Simulation summary

| Crystal | Symmetry | System | Method | Result | experimental value |
|---|---|---|---|---|---|
| Ni$_{2}$Cu$_{4}$Al | R3m | - | PBEsol | a-axis length 2.561 Å; unit-cell parameter c 42.35 Å; mass per unit volume 8.256 g/cm^3; average nearest-neighbor distance 2.482 Å | - |
| 1T-NbS$_{2}$ | P$\bar{3}$m1 | uniaxially strained by -1.2% along [1$\bar{1}$00] | r2SCAN+D3(BJ) | a-axis length 3.338 Å; unit-cell parameter c 5.876 Å; mass per unit volume 4.566 g/cm^3; average nearest-neighbor distance 2.465 Å; shortest S–neighbor distance in the first coordination shell 2.465 Å; maximum distance from S to its first-shell neighbors 2.470 Å | NbS2 (P-3m1): a = 3.42, c = 5.938 Å (film, 293 K, synchrotron powder XRD); unstrained NbS2 (rhombohedral, R3m): density 4.4 g/cm³ (298 K) |
| AlB$_{2}$N$_{3}$ | P6$_{3}$/m | - | r2SCAN+rVV10 | a-axis length 4.676 Å; unit-cell parameter c 6.537 Å; mass per unit volume 2.431 g/cm^3; average nearest-neighbor distance 1.513 Å | - |
| Cr$_{4}$Al$_{2}$SiC | P$\bar{6}$m2 | - | PBEsol | a-axis length 2.743 Å; unit-cell parameter c 28.72 Å; mass per unit volume 5.361 g/cm^3; average nearest-neighbor distance 2.308 Å; shortest Cr–neighbor distance in the first coordination shell 1.923 Å; maximum distance from Cr to its first-shell neighbors 2.743 Å | - |
| ordered In$_{0.75}$Ga$_{0.25}$Te$_{0.75}$Se$_{0.25}$ | Cm | uniaxially strained by -1.5% along [010] | r2SCAN | a-axis length 14.35 Å; b-axis lattice constant 4.241 Å; unit-cell parameter c 7.451 Å; mass per unit volume 6.531 g/cm^3; average nearest-neighbor distance 2.957 Å; shortest Se–neighbor distance in the first coordination shell 2.882 Å | - |
| Co$_{4}$Pt | I4/m | spin-parallel state | PBEsol | a-axis length 5.650 Å; unit-cell parameter c 3.576 Å; mass per unit volume 12.53 g/cm^3; average nearest-neighbor distance 2.447 Å | - |
| La$_{3}$LuSc$_{2}$O$_{9}$ | P3m1 | - | HSE06 | a-axis length 3.714 Å; unit-cell parameter c 17.59 Å; mass per unit volume 6.524 g/cm^3; average nearest-neighbor distance 2.253 Å; shortest Sc–neighbor distance in the first coordination shell 2.004 Å; maximum distance from Sc to its first-shell neighbors 2.493 Å | - |
| NiCu$_{6}$ | C2/m | uniaxially strained by -0.75% along [010] | r2SCAN | a-axis length 8.344 Å; b-axis lattice constant 2.498 Å; unit-cell parameter c 7.583 Å; mass per unit volume 9.294 g/cm^3; average nearest-neighbor distance 2.497 Å; shortest Ni–neighbor distance in the first coordination shell 2.495 Å | - |
| Bi$_{2}$OS$_{2}$ | P4/nmm | at 2 GPa | HSE06+D3 | a-axis length 3.908 Å; unit-cell parameter c 13.72 Å; mass per unit volume 7.894 g/cm^3; average nearest-neighbor distance 2.475 Å; shortest S–neighbor distance in the first coordination shell 2.477 Å; maximum distance from S to its first-shell neighbors 2.783 Å | Bi2OS2 (tetragonal layered, CeOBiS2 type, P4/nmm) at ambient pressure: a = 3.961, c = 13.802 Å (300 K, synchrotron powder XRD) |
| BaCu2TiS4 | I222 | at 1.5 GPa | HSE06 | a-axis length 6.010 Å; b-axis lattice constant 7.280 Å; unit-cell parameter c 8.084 Å; mass per unit volume 4.136 g/cm^3; average nearest-neighbor distance 2.330 Å; shortest S–neighbor distance in the first coordination shell 2.194 Å | - |
| Hf$_{3}$Ta$_{2}$WN$_{6}$ | P3m1 | uniaxially strained by -3% along [11$\bar{2}$0] | r2SCAN | a-axis length 3.003 Å; unit-cell parameter c 16.91 Å; mass per unit volume 14.95 g/cm^3; average nearest-neighbor distance 2.179 Å; shortest N–neighbor distance in the first coordination shell 2.146 Å; maximum distance from N to its first-shell neighbors 2.361 Å | - |
| TaAu$_{3}$ | P$\bar{6}$m2 | - | PBEsol | a-axis length 2.916 Å; unit-cell parameter c 9.317 Å; mass per unit volume 18.68 g/cm^3; average nearest-neighbor distance 2.848 Å | - |
| RhPdAs | P$\bar{6}$2m | - | r2SCAN | a-axis length 6.448 Å; unit-cell parameter c 3.722 Å; mass per unit volume 10.56 g/cm^3; average nearest-neighbor distance 2.469 Å; shortest As–neighbor distance in the first coordination shell 2.405 Å; maximum distance from As to its first-shell neighbors 2.715 Å | - |
| Mn$_{2}$Sn | P$\bar{6}$2m | ferromagnetic (0001) planes stacked antiferromagnetically | PBEsol | a-axis length 7.460 Å; unit-cell parameter c 2.942 Å; mass per unit volume 8.032 g/cm^3; average nearest-neighbor distance 2.662 Å | - |
| Sc$_{6}$SeTe$_{8}$ | P3m1 | -1% (0001) biaxial strain | r2SCAN+rVV10 | a-axis length 4.064 Å; unit-cell parameter c 30.50 Å; mass per unit volume 5.211 g/cm^3; average nearest-neighbor distance 2.841 Å; shortest Sc–neighbor distance in the first coordination shell 2.639 Å; maximum distance from Sc to its first-shell neighbors 3.035 Å | - |
| Sr2Mg5Si3 | P4mm | - | r2SCAN | a-axis length 4.489 Å; unit-cell parameter c 11.88 Å; mass per unit volume 2.643 g/cm^3; average nearest-neighbor distance 2.799 Å | - |
| La2CuO4 | Cmce | - | PBEsol | a-axis length 5.261 Å; b-axis lattice constant 13.00 Å; unit-cell parameter c 5.466 Å; mass per unit volume 7.204 g/cm^3; average nearest-neighbor distance 2.137 Å | a = 5.351 Å (295 K, powder XRD, on the paper's own axes), density 7.03 g/cm³ (single crystal, annealed in N2) |
| Ti3Ru2Fe | P4/mmm | at 6 GPa | r2SCAN | a-axis length 3.007 Å; unit-cell parameter c 9.002 Å; mass per unit volume 8.192 g/cm^3; average nearest-neighbor distance 2.594 Å; shortest Ru–neighbor distance in the first coordination shell 2.617 Å; maximum distance from Ru to its first-shell neighbors 2.622 Å | - |
| Pb4Mg2Se5Te | P-3m1 | - | HSE06 | a-axis length 4.244 Å; unit-cell parameter c 21.01 Å; mass per unit volume 7.092 g/cm^3; average nearest-neighbor distance 2.978 Å; shortest Se–neighbor distance in the first coordination shell 2.833 Å; maximum distance from Se to its first-shell neighbors 3.091 Å | - |
| MnFe$_{6}$Ge$_{6}$ | P6/mmm | - | r2SCAN | a-axis length 5.011 Å; unit-cell parameter c 8.105 Å; mass per unit volume 7.780 g/cm^3; average nearest-neighbor distance 2.522 Å | - |
| MnCo2Sn | Fm-3m | +1% biaxial strain in the (111) plane | PBEsol | a-axis length 5.928 Å; mass per unit volume 9.294 g/cm^3; average nearest-neighbor distance 2.536 Å; shortest Co–neighbor distance in the first coordination shell 2.532 Å; maximum distance from Co to its first-shell neighbors 2.579 Å; relative change in the (111) interplanar spacing -0.593 % | unstrained MnCo2Sn (L2_1 (Heusler), Fm-3m): a = 5.989 Å |
| γ-TiCu | - | - | r2SCAN | a-axis length 3.101 Å; unit-cell parameter c 5.865 Å; mass per unit volume 6.560 g/cm^3; average nearest-neighbor distance 2.581 Å; shortest Ti–neighbor distance in the first coordination shell 2.622 Å; maximum distance from Ti to its first-shell neighbors 3.148 Å | a = 3.11 Å (TiCu type (B11), Ti-rich side); TiCu (amorphous): density 6.25 g/cm³ |
| Ti$_{2}$W$_{3}$ | R$\bar{3}$m | - | r2SCAN | a-axis length 4.492 Å; unit-cell parameter c 13.73 Å; mass per unit volume 13.44 g/cm^3; average nearest-neighbor distance 2.705 Å | - |
| ordered FrZn$_{0.5}$Cd$_{0.5}$As | P$\bar{6}$m2 | - | r2SCAN | a-axis length 4.442 Å; unit-cell parameter c 12.04 Å; mass per unit volume 6.245 g/cm^3; average nearest-neighbor distance 3.019 Å; shortest Fr–neighbor distance in the first coordination shell 3.927 Å; maximum distance from Fr to its first-shell neighbors 4.442 Å | - |
| Ba$_{2}$C$_{2}$I | C2/c | - | r2SCAN | a-axis length 16.68 Å; b-axis lattice constant 4.719 Å; unit-cell parameter c 7.908 Å; mass per unit volume 4.629 g/cm^3; average nearest-neighbor distance 2.348 Å; lattice parameter β (conventional cell) 101.1 degrees | - |
| Ag$_{7}$Ni$_{2}$Sn$_{2}$Sb | P$\bar{3}$m1 | at 12 GPa | r2SCAN | a-axis length 4.478 Å; unit-cell parameter c 11.10 Å; mass per unit volume 10.62 g/cm^3; average nearest-neighbor distance 2.705 Å; d$_{avg}$ (Ag site to first-shell neighbours) 2.918 Å | - |
| Hf3NbCN2 | Imm2 | -1% uniaxial strain along [001] | r2SCAN | a-axis length 4.445 Å; b-axis lattice constant 4.564 Å; unit-cell parameter c 9.013 Å; mass per unit volume 12.14 g/cm^3; average nearest-neighbor distance 2.194 Å; shortest C–neighbor distance in the first coordination shell 2.227 Å | - |
| Li$_{2}$AgAsSeS$_{3}$ | Cm | - | HSE06 | a-axis length 8.141 Å; b-axis lattice constant 8.082 Å; unit-cell parameter c 6.638 Å; mass per unit volume 3.553 g/cm^3; average nearest-neighbor distance 2.303 Å; lattice parameter β (conventional cell) 127.3 degrees | - |
| Ge$_{6}$Se$_{5}$Te | C2/m | at 2 GPa | r2SCAN | a-axis length 17.37 Å; b-axis lattice constant 3.957 Å; unit-cell parameter c 8.088 Å; mass per unit volume 5.870 g/cm^3; average nearest-neighbor distance 2.688 Å | - |
| Ga$_{7}$N$_{2}$P$_{5}$ | I$\bar{4}$m2 | - | r2SCAN | a-axis length 3.682 Å; unit-cell parameter c 35.92 Å; mass per unit volume 4.575 g/cm^3; average nearest-neighbor distance 2.216 Å; shortest N–neighbor distance in the first coordination shell 2.084 Å; maximum distance from N to its first-shell neighbors 2.084 Å | - |
| Hf3TiO8 | R-3m | at 8 GPa | HSE06 | a-axis length 3.493 Å; unit-cell parameter c 33.85 Å; mass per unit volume 9.905 g/cm^3; average nearest-neighbor distance 2.100 Å; shortest O–neighbor distance in the first coordination shell 2.005 Å; maximum distance from O to its first-shell neighbors 2.454 Å | - |
| Zr$_{3}$NbCN$_{3}$ | Amm2 | - | r2SCAN | a-axis length 3.234 Å; b-axis lattice constant 6.466 Å; unit-cell parameter c 9.142 Å; mass per unit volume 7.307 g/cm^3; average nearest-neighbor distance 2.249 Å | - |